Computed values

When WSe3 [Pm-3m] is calculated with PBE, the enthalpy of formation is 0.21 eV/atom.
When CdAuMg2 [Fm-3m] is calculated with PBEsol, the lattice constant a is 6.661 Å, the density is 8.045 g/cm3 and the average nearest-neighbour interatomic distance is 2.884 Å.
We ran rigid-ion Morse (force field) on Zr2Mg3O7 [I4/mmm] and found that its volume is 13.4 Å^3/atom.
We ran PBE on ZrHfO4 [R-3m] and found that its calculated minimum direct energy gap is 3.727 eV.
We ran PET-OMat-S (machine-learned potential) on LiBaB3S6 [Cc] (+2% biaxial strain in the (001) plane) and found that its volume is 23.8 Å^3/atom. In experiments on unstrained LiBaB3S6 (Cc), the volume is 22.00 Å³/atom (diffraction).
We ran MACE-MPA-0 (machine-learned potential) on Ni2CoFeB4 [Pmm2] (Pmm2 order with 40% unlike pairs) and found that its volume is 7.9 Å^3/atom.
We ran PBE on 2H delafossite AlAgO2 (+1.5% biaxial strain in the (0001) plane) (remark: doubtful) and found that its hole effective mass mh* harmonically averaged over directions is 2.293 m₀.
We ran LDA on ZnCo6GeC2 [P4/mmm] and found that its lattice constant a is 3.649 Å, its c-axis lattice parameter is 7.322 Å, its density is 8.785 g/cm3, its average nearest-neighbour interatomic distance is 1.966 Å, its min. C–1NN distance is 1.796 Å and its longest C–neighbour distance in the first coordination sphere is 1.864 Å.
When Ta3Zn2NaO10 [P4/mmm] is calculated with SevenNet-l3i5+D3(BJ) (machine-learned potential) (remark: without LO-TO splitting), the highest-frequency Γ mode without LO–TO splitting is 904 cm⁻¹.
We ran PET-OMAD-S+D3(BJ) (machine-learned potential) on In3GaTe2Se2 [P3m1] (+1.5% biaxial strain in the (0001) plane) and found that its energy difference ΔE with respect to the unstrained lattice is 3.056 meV/atom and its direction-averaged in-plane stress σip (positive for tension) is 1.088 GPa.
When CeB3C3 [R3m] is calculated with LDA, the enthalpy of formation is -0.08 eV/atom.
We ran PBE on Hg2ZnSeTe2 [I-4m2] and found that its volume is 32.3 Å^3/atom.
When CrNbTiN3 [P3m1] is calculated with PBEsol, the density of states N(E) averaged over approximately EF ± 0.4 eV is 0.447 states/eV per atom, the DOS spin polarization near EF is 1.37 % and the maximum local spin moment is 2.199 Bohr magnetons.
We ran r2SCAN on TaV3RbO9 [Pmn21] and found that its maximum local spin moment is 1.100 Bohr magnetons.
When Zn7MgO8 [P3m1] is calculated with PBE, the calculated Eg is 0.88 eV.
When K2NiF4-type RuBa2O4 (+2% uniaxial strain along [100]) is calculated with MACE-MPA-0 (machine-learned potential), the volume is 16.0 Å^3/atom.
We ran GW (G₀W₀@PBE) on AuNa2P [Cmcm] (-0.5% uniaxial strain along [001]) and found that its calculated Eg is 0.55 eV.
We ran PBEsol on CuGaCr2Se6 [R3] and found that its volume is 19.2 Å^3/atom.
When TiO2 [Fd-3m] is calculated with SevenNet-l3i5 (machine-learned potential), the enthalpy of formation is -3.02 eV/atom. Measurements on TiO2 (phase not stated) find a formation enthalpy of -938 kJ/mol.
We ran PBE on ZrTa4C5 [R-3m] (-3% biaxial strain in the (0001) plane, other dimensions held) and found that its density of states N(E) averaged over approximately EF ± 0.2 eV is 0.268 states/eV per atom, its energy difference ΔE with respect to the unstrained lattice is 50.44 meV/atom and its direction-averaged in-plane stress σip (positive for tension) is -24.82 GPa.
When GaBiAu2O4 [P-3m1] (on the lattice of Ag2BiGaO4) is calculated with mBJ, the calculated minimum direct energy gap is 1.467 eV.
When AlB3N4 [P3m1] (-1% biaxial strain in the (11-20) plane) is calculated with PBE (remark: doubtful), the hole effective mass mh* harmonically averaged over directions is 1.004 m₀.
We ran PBEsol on Cd5Mg3S7Se [P3m1] and found that its enthalpy of formation is -0.92 eV/atom.
When LaLiGeP2 [Pmmm] (on the lattice of LiLaSnP2) is calculated with r2SCAN, the calculated Eg is 0.00 eV.